Within LDA, Sn (Cmmm) (remark: doubtful) is found to have a density of states within about 0.2 eV of the Fermi energy of 0.525 states/eV per atom.
Ba2ZrMoO6 (Fm-3m) (-2.4% uniaxial strain along [111]) was studied in LDA, where its density of states within about 0.2 eV of the Fermi energy equals 0.373 states/eV per atom, its total energy per atom referenced to zero strain equals 5.605 meV/atom and its uniaxial tensile stress (negative in compression) equals -5.669 GPa.
Within PBE+D4, BiSbO2Te2 (Cmmm) (at 6 GPa) is found to have a density of states within about 0.2 eV of the Fermi energy of 0.325 states/eV per atom.
Ni4Hg3Si3 (Pm) was studied in r2SCAN, where its density of states within about 0.2 eV of the Fermi energy equals 0.272 states/eV per atom.
In2GaNAs2 (Imm2) was studied in revPBE, where its density of states within about 0.2 eV of the Fermi energy equals 0.100 states/eV per atom.
CaPd5 (P6/mmm) was studied in RPBE, where its density of states within about 0.2 eV of the Fermi energy equals 0.958 states/eV per atom.
Within r2SCAN, TiTaC2 (R-3m) (+0.5% biaxial strain in the (0001) plane) is found to have a density of states within about 0.2 eV of the Fermi energy of 0.279 states/eV per atom and an average vF of 7.170 10⁵ m/s.
Within LDA, beta-FeSe (P4/nmm) (remark: not the ground state; doubtful) is found to have a density of states within about 0.2 eV of the Fermi energy of 0.707 states/eV per atom and an average vF of 2.678 10⁵ m/s.
Within r2SCAN, MnCo3 (R-3m) (-1.5% biaxial strain in the (0001) plane) is found to have a density of states within about 0.2 eV of the Fermi energy of 0.588 states/eV per atom, an average vF of 4.838 10⁵ m/s, a spin polarization around the Fermi energy of -50.47 %, a maximum spin magnetic moment on a single atom of 3.393 μ_B, a total energy per atom referenced to zero strain of 7.073 meV/atom and a mean in-plane stress (negative in compression) of -6.429 GPa. As measured, unstrained Co0.75Mn0.25 (alloy, Fm-3m) has an ordered moment of 0.6 μB (for Co, average moment).
Within PBE, B2 RhIn is found to have a density of states within about 0.2 eV of the Fermi energy of 0.589 states/eV per atom, an average vF of 3.942 10⁵ m/s, a direction-averaged Drude plasma frequency of 4.800 eV and a ρ × λ (directional average) of 12.38 10⁻¹⁶ Ω m².
YMn2Ge2C (P4/mmm) was studied in PBE, where its density of states within about 0.2 eV of the Fermi energy equals 0.629 states/eV per atom, its spin polarization around the Fermi energy equals -21.10 % and its maximum spin magnetic moment on a single atom equals 0.665 μ_B.
Within LDA, ZrTiSi2 (Pmn21) (+3% uniaxial strain along [100], other dimensions held) is found to have a density of states within about 0.2 eV of the Fermi energy of 0.312 states/eV per atom.
ThTc2Si2 (I4/mmm) (+1.6% biaxial strain in the (001) plane, other dimensions held) was studied in r2SCAN, where its density of states within about 0.2 eV of the Fermi energy equals 0.776 states/eV per atom and its mean in-plane stress (negative in compression) equals 5.480 GPa.
Within PBE, LiBe2SiGe (P4/nmm) (-1% biaxial strain in the (001) plane) (remark: doubtful) is found to have a density of states within about 0.2 eV of the Fermi energy of 0.209 states/eV per atom.
ordered Hf0.25Ti0.75N (C2/m) (+4.5% biaxial strain in the (001) plane) was studied in r2SCAN, where its density of states within about 0.2 eV of the Fermi energy equals 0.464 states/eV per atom, its total energy per atom referenced to zero strain equals 65.99 meV/atom and its mean in-plane stress (negative in compression) equals 21.66 GPa.
Within LDA, MoP (P63/mmc) (started as P63/mmc) is found to have a density of states within about 0.2 eV of the Fermi energy of 0.435 states/eV per atom.
Within PBE, rock-salt NbC (Fm-3m) is found to have a density of states within about 0.2 eV of the Fermi energy of 0.367 states/eV per atom and an average vF of 8.108 10⁵ m/s.
Within LDA, In2AlNAs2 (P3m1) (at 4.5 GPa) is found to have a density of states within about 0.2 eV of the Fermi energy of 0.170 states/eV per atom.
ordered W0.5Mo0.5N (P-3m1) (+2% biaxial strain in the (0001) plane) was studied in revTPSS, where its density of states within about 0.2 eV of the Fermi energy equals 0.431 states/eV per atom and its average vF equals 7.255 10⁵ m/s.
TiW2N3 (I4/mmm) (on the lattice of ZrW2N3) was studied in r²SCAN+SOC, where its density of states within about 0.2 eV of the Fermi energy equals 0.541 states/eV per atom.
Within PBE, alpha-Zr is found to have a density of states within about 0.2 eV of the Fermi energy of 1.027 states/eV per atom and an average vF of 3.260 10⁵ m/s.
Within PBEsol, TiB (Pnma) (-2% biaxial strain in the (001) plane) is found to have a density of states within about 0.2 eV of the Fermi energy of 0.494 states/eV per atom, a total energy per atom referenced to zero strain of 16.50 meV/atom and a mean in-plane stress (negative in compression) of -11.94 GPa.
zinc-blende FeN (F-43m) was studied in LDA, where its density of states within about 0.2 eV of the Fermi energy equals 0.632 states/eV per atom and its average vF equals 3.774 10⁵ m/s.
TaAlF5 (Immm) was studied in PBE+D3(BJ), where its density of states within about 0.2 eV of the Fermi energy equals 0.987 states/eV per atom.
ordered W3Ga0.5Al0.5 (Pm-3) was studied in PBE, where its density of states within about 0.2 eV of the Fermi energy equals 0.400 states/eV per atom.
Within LDA, WTaS4 (P-6m2) is found to have a density of states within about 0.2 eV of the Fermi energy of 0.394 states/eV per atom.
Within PBEsol, InBSb2 (R3m) (at 1.5 GPa) is found to have a density of states within about 0.2 eV of the Fermi energy of 0.243 states/eV per atom.
Within LDA, NbPtSe2Te2 (P3m1) is found to have a density of states within about 0.2 eV of the Fermi energy of 0.551 states/eV per atom.
Within PBEsol, RuNiSi4 (R-3m) (at 2 GPa) is found to have a density of states within about 0.2 eV of the Fermi energy of 0.343 states/eV per atom.
TiTaSi4 (Amm2) (-0.75% biaxial strain in the (001) plane) was studied in PBEsol, where its density of states within about 0.2 eV of the Fermi energy equals 0.427 states/eV per atom, its total energy per atom referenced to zero strain equals 1.840 meV/atom and its mean in-plane stress (negative in compression) equals -2.612 GPa.
Within PBE, Ta2WTiSi4 (Pmm2) is found to have a density of states within about 0.2 eV of the Fermi energy of 0.442 states/eV per atom.
Within PBE, ZrW3TiC5 (R3m) (-1.2% biaxial strain in the (0001) plane) is found to have a density of states within about 0.2 eV of the Fermi energy of 0.438 states/eV per atom.